Formula  Symmetry  Case  measured  Method  Calculated VBM–CBM gap [eV]
tetragonal Mg2SnSiN4  I-4  +1.6% uniaxial strain along [001], other dimensions held  -  HSE06@PBE  3.12
monoclinic YAl3N4  C2/m  on the lattice of YSc3N4  -  GGA-PBEsol  1.24
HfSnS2Se2  -  2D sheet, on the lattice of TiSnS2Se2  -  GGA-PBE  0.00
trigonal In2AlSbAs2  P3m1  +1.6% biaxial strain in the (0001) plane  -  PBE0  0.00
tetragonal SrAuSi3  I4mm  -  band gap = 0 eV (a metal, no gap)  PBE+D3  0.00
BaPt5  P6/mmm  +0.75% biaxial strain in the (0001) plane  -  GGA-PBEsol  0.00
rhombohedral BiAsSeTe2  R3m  -  -  HSE  0.22
orthorhombic CaHfO2Se  Amm2  at 10 GPa  -  WC  1.88